Compound; Symmetry; System; Functional; Remark; Result; experiment
tetragonal K3O4V; I-42m, No. 121; -; r²SCAN+rVV10; -; mean atomic volume 19.8 Å3/atom; volume 17.82 Å³/atom (diffraction)
orthorhombic AuNi3Zr8; C222, No. 21; -; HSE03; -; density of states N(E) averaged over approximately E_F ± 0.4 eV 0.926 states/eV per atom; -
stannite-type CdCu2SnTe4; -; platinum incorporated on the cadmium sublattice (Pt_Cd), 1 of 4 replaced; PET-OMAD-S (machine-learned potential); -; ΔE_sub 0.99 eV; -
tetragonal GeSi2; P4_32_12, No. 96; -; DD-RSH-CAM; -; theoretical bandgap 1.27 eV; -
MgLaSn6; P4/mmm; neutral Mg-on-La antisite, 32-atom cell; vdW-DF2; -; density of states N(E) averaged over approximately E_F ± 0.4 eV 0.471 states/eV per atom; -
trigonal As2Na2Th (10-11) surface; P-3m1, No. 164; d_slab = 17.2 Å; r2SCAN; -; ionisation energy 4.50 eV; -
trigonal BaLaP2Pd2 (11-20) surface; P-3m1, No. 164; d_slab = 6.3 Å; HSE06; -; theoretical bandgap 0.00 eV; -
Tl3Cu3Ta2S8; P1; -; HSEsol; -; "theoretical largest energy gap near the Fermi level 2.814 eV; theoretical electronic gap between occupied and empty levels 2.814 eV"; -
tetragonal MoTa3; P4/nmm, No. 129; -; LDA; -; theoretical bandgap 0.00 eV; -
Ti7PtC5; R-3m; middle pair; r²SCAN+SOC; doubtful: it includes the strain energy of another functional's geometry; pairwise interaction energy ΔE_int (positive = repulsive) -0.467 eV; -
B1 NpS (001) surface; -; d_slab = 8.1 Å; PBEsol+SOC; -; "density of states N(E) averaged over approximately E_F ± 0.2 eV 3.302 states/eV per atom; maximum spin magnetic moment on a single atom 3.355 μ_B; max. abs. orbital moment on a single atom 2.828 μ_B"; -
monoclinic Ca3IrSn3; C2/m, No. 12; -; PET-MAD-S 1.6 (machine-learned potential); -; mean atomic volume 26.8 Å3/atom; -
cubic C6Cr23; Fm-3m, No. 225; vanadium incorporated on the chromium sublattice (12-fold site), 1 of 23 replaced; MS0; -; ΔE_sub -0.70 eV; -
Ir3PtAl4; P4/mmm; neutral Ir vacancy (next to 8 Al, 5 Ir and 1 Pt), 32-atom cell; r2SCAN; -; "average outward displacement of the defect's nearest neighbors -0.050 Å; maximum host-atom displacement Δr_max 0.239 Å"; -
monoclinic Al5As4N (010) surface; Cm, No. 8; d_slab = 7.7 Å; r2SCAN; -; E_vac − E_CBM 3.90 eV; -
hexagonal Ge3Mn10Si3; P-62m, No. 189; neutral germanium antisite on the silicon site (Ge_Si), supercell size: 32 atoms, reference: pure elements; HSE06; doubtful: it includes the strain energy of another functional's geometry; formation energy E_f 0.38 eV; -
chalcopyrite As2SnZn; -; -; vdW-DF3-opt2; -; theoretical electronic gap between occupied and empty levels 0.021 eV; -
cubic AuPdScZn; F-43m, No. 216; -; r2SCAN; -; "cell parameter a 6.420 Å; mass density 10.38 g/cm3; nearest-neighbor distance averaged over all atoms 2.780 Å; minimum nearest-neighbour distance 2.780 Å"; -
In8MgSe7; Cm; close pair; rVV10; -; theoretical electronic gap between occupied and empty levels 0.000 eV; -
tetragonal AgAu4Pd4; I4/mmm, No. 139; -; PBEsol; without LO-TO splitting; maximum zone-center phonon frequency (no LO-TO splitting) 182 1/cm; -
Au2AgZn; R-3m; (10-10) surface, 8.4 Å film; HISS; doubtful: the cells may differ in a second way, such as a distortion that only some of them made, so their differences needn't come from the stated change; WF 4.57 eV; -
tetragonal CoFe9MnPt; P4mm, No. 99; -; r2SCAN; -; "cell parameter a 4.084 Å; unit-cell parameter c 8.807 Å"; -
orthorhombic B2TiW; Amm2, No. 38; neutral tungsten antisite on the titanium site (W_Ti), supercell size: 28 atoms, reference: pure elements; r2SCAN; -; formation energy E_f 1.46 eV; -
tetragonal CoNi5 (101) surface; P4/mmm, No. 123; d_slab = 4.8 Å; HSE06; doubtful: it includes the strain energy of another functional's geometry; surface energy 1.62 J m⁻²; -